{"formula": "S (sulfur)", "sg": "C2/m", "xc": "PET-MAD-S 1.6+D3(BJ) (machine-learned potential)", "lowest zone-centre optic mode frequency (negative when imaginary) [1/cm]": -157.5}
{"formula": "galena (lead(II) sulfide)", "case": "sheared by +4.5% between the [110] and [001] axes", "xc": "r2SCAN+rVV10", "remark": "without LO-TO splitting", "highest-frequency Γ mode without LO–TO splitting [1/cm]": 75, "measured": "unstrained PbS (Fm-3m): highest zone-centre phonon 65 cm⁻¹ (at 300 K)"}
{"formula": "K3H2F", "sg": "Immm", "case": "under 4.5 GPa pressure", "xc": "SG4", "cell volume per atom [A^3/atom]": 17.7}
{"formula": "VWGe", "sg": "P-62m", "xc": "PBEsol", "ΔEf [eV/atom]": -0.05}
{"formula": "Au3SF2", "sg": "Immm", "case": "+2.4% uniaxial strain along [100], other dimensions held", "xc": "rVV10", "computed band gap [eV]": 0.00}
{"formula": "HfAg", "sg": "P4/nmm", "xc": "optB88-vdW", "electronic DOS in a window of about ±0.4 eV centered on the Fermi energy [states/eV per atom]": 0.518}
{"formula": "Sr2MgSb2", "sg": "Cmc21", "xc": "PBEsol", "electron effective mass [m_e]": 0.28}
{"formula": "V4SiC2P", "sg": "P-6m2", "xc": "PET-OMAD-S (machine-learned potential)", "remark": "without LO-TO splitting", "highest-frequency Γ mode without LO–TO splitting [1/cm]": 686}
{"formula": "MoNiGe", "sg": "P-6m2", "xc": "LDA (VWN)", "electronic DOS in a window of about ±0.2 eV centered on the Fermi energy [states/eV per atom]": 1.088, "average Fermi velocity [10⁵ m/s]": 2.430}
{"formula": "ScZrTaO6", "sg": "P42nm", "case": "+2.4% biaxial strain parallel to (001)", "xc": "HSE06", "computed smallest valence-to-conduction band gap at the same k-point [eV]": 4.972, "strain energy per atom [meV per atom]": 15.29, "average of the two in-plane principal stresses (tension taken as positive) [GPa]": 8.129}
{"formula": "Ba3LaC4", "sg": "I4/mmm", "case": "lattice fixed to that of Ba3LaO4", "xc": "HSE06", "remark": "doubtful: a missing or small moment may come from starting with too little spin, or none", "electronic DOS in a window of about ±0.2 eV centered on the Fermi energy [states/eV per atom]": 0.610}
{"formula": "Sr2GaBiO6", "sg": "C2/m", "xc": "PBEsol", "remark": "doubtful", "hole effective mass (harmonic mean over directions) [m_e]": 1.721}
{"formula": "CaAl2Se4", "sg": "I422", "xc": "LDA", "computed smallest valence-to-conduction band gap at the same k-point [eV]": 2.665}
{"formula": "HgCd3S4", "sg": "R3m", "xc": "r2SCAN", "density [g/cm³]": 5.412, "average nearest-neighbour interatomic distance [Å]": 2.548, "a [Å]": 4.167, "lattice parameter c [Å]": 40.77, "avg. NN distance at the Cd site (4 neighbors) [Å]": 2.547}
{"formula": "Ta3MoW4", "sg": "P4/mmm", "xc": "r2SCAN", "electronic DOS in a window of about ±0.2 eV centered on the Fermi energy [states/eV per atom]": 0.494}
{"formula": "Hg4SSeTe2", "sg": "I-42m", "case": "ε_[110] = +1.2%, uniaxial", "xc": "r2SCAN", "cell volume per atom [A^3/atom]": 31.6}